Formula & Symmetry & Case & Functional & Remark & Result & experiment \\
\hline
NiCoLaP2 & I-4m2 & - & DFT-PBEsol & - & magnetic moment 0.2 μB per atom & - \\
Ti3VC3 & Cmcm & - & DFT-PBEsol & without LO-TO splitting & highest zone-center phonon 706 cm⁻¹ & - \\
CrInO3 & R-3 & - & DFT-PBEsol & - & largest spin moment on one atom 2.522 μB & CrInO3 (Pnma): ordered moment 2.5 μB (for Cr, 1.5 K, neutron powder diffraction) \\
Ni2CuIn2 & P-3m1 & (10-10) surface, 3.6 Å film & DFT-PBEsol & - & surface energy 1.6 J/m² & - \\
(1 0 0) SnSc2O2 surface & I4/mmm & 5.3 Å slab & DFT-HSE06 & doubtful: it includes the strain energy of another functional's geometry & surface energy 1.0 J/m² & - \\
Cu4AuLa2Si3 & C222 & Ga at the Si position (4-fold site), 1/9 substitution & PET-OMAD-S (machine-learned potential) & - & substitution energy 0.1 eV & - \\
YSi2 & P6/mmm & Mg substituting for Si, 1 in 16 & r²SCAN+SOC & - & density of states within about 0.4 eV of the Fermi level 0.450 states/eV per atom & - \\
Sn2Hf3Se5Te5 & P1 & neutral Te vacancy defect (site 3 of 5), 30-atom host supercell, chemical potentials taken from the elemental phases & HSE06+D3(BJ) & doubtful: it includes the strain energy of another functional's geometry & formation energy 2.8 eV & - \\
(0 0 1) PtV2 surface & Fmmm & 5.9 Å slab & optB88-vdW & - & work function 4.6 eV & - \\
Ca4Sr4Ba5 & P-1 & Mg at the Sr position, 1/8 substitution & DFT-r2SCAN & - & lattice constant a 4.885 Å; lattice constant b 12.20 Å; lattice constant c 12.22 Å; mean distance from the doped site to its 14 nearest neighbours 4.303 Å; change in volume per atom -2.945 % & - \\
ZrLaSbO6 & P312 & - & DFT-PBEsol & without LO-TO splitting & highest zone-center phonon 635 cm⁻¹ & - \\
1T-tantalum disulfide & P-3m1 & Sb at the Ta position, 1/9 substitution & DFT-r2SCAN & - & density of states within about 0.4 eV of the Fermi level 0.386 states/eV per atom & - \\
Ga3Co4Ta & I4/mmm & - & PET-OMat-S (machine-learned potential) & - & formation energy -0.3 eV per atom & - \\
Ga2ScYO6 & P-3 & - & MACE-MPA-0 (machine-learned potential) & - & formation energy -2.9 eV per atom & - \\
Mg2SiGeO6 & P1 & neutral Mg vacancy defect (6-fold site), supercell of 30 atoms & DFT-PBEsol & doubtful & calculated widest gap near the Fermi level 0.743 eV & - \\
Al7P2As3Sb2 & R3m & neutral P vacancy defect (site 2 of 2), 56-atom host supercell, chemical potentials taken from the elemental phases & DFT-PBEsol & - & formation energy 3.1 eV & - \\
AuCu6Sn5 & Pm & - & DFT-r2SCAN & - & lattice constant a 4.113 Å; lattice constant b 5.034 Å; lattice constant c 10.72 Å & - \\
Al6CuAg & Fm-3m & - & HSE12 & doubtful & density of states within about 0.4 eV of the Fermi level 0.333 states/eV per atom & - \\
GeP & R3m & sheet, 2 layers & HSE06+D3(BJ) & - & calculated smallest direct gap 2.542 eV & bulk GeP (C2/m): band gap 0.9 eV \\
Bi3Sb3S4Te5 & P1 & sheet, 2 layers & BEEF-vdW & doubtful & ionization energy 4.9 eV & - \\
(0001) GaCu3Au3 surface & P63/m & 9.0 Å slab & DFT-r2SCAN & - & density of states within about 0.2 eV of the Fermi level 0.275 states/eV per atom & - \\
WSSe & Pnma & nanosheet, 2 ML & DFT (LDA) & - & electron affinity 4.0 eV & - \\
SnSi5 & Cmc21 & neutral Li interstitial defect, supercell of 36 atoms & WC & - & density of states within about 0.4 eV of the Fermi level 0.171 states/eV per atom & - \\
Ba2AuCu3As4 & C222 & P substituting for As (site 1 of 3), 1 in 12 & DFT-PBEsol & - & substitution energy 0.0 eV & - \\
Rb2NaNbOF5 & I4mm & - & DFT-HSE06 & doubtful: the average over energy may be far from the value at the Fermi level itself, and can even change the other way & density of states within about 0.4 eV of the Fermi level 0.278 states/eV per atom & - \\
magnesium oxide & - & Ni at the Mg position, 1/27 substitution & mBJ & - & net spin moment of the cell 2 μB; largest spin moment on one atom 1.775 μB & - \\
Sr2Au2Bi & P4/mbm & - & HISS & - & density of states within about 0.4 eV of the Fermi level 0.428 states/eV per atom & - \\
(1 1 0) SnPt4 surface & I4/m & 8.9 Å slab & DFT-HSE06 & - & work function 5.0 eV & - \\
GeSi3 & Pmmn & (100) surface, 5.8 Å film, hydrogen-capped & HISS & - & electron affinity 2.9 eV & - \\
Zn2AgSc & Fm-3m & La at the Sc position, 1/8 substitution & r²SCAN+SOC & - & density of states within about 0.4 eV of the Fermi level 0.383 states/eV per atom & - \\
(1 0 0) Au4Si surface & C2221 & 11.7 Å slab & DFT-r2SCAN & - & mean distance to the nearest neighbour 2.424 Å; distance between the film's outermost nuclei 11.24 Å; shortest distance between two atoms 2.365 Å & - \\
IrTiGe & P-6m2 & - & DFT-HSE06 & - & density of states within about 0.4 eV of the Fermi level 0.500 states/eV per atom & - \\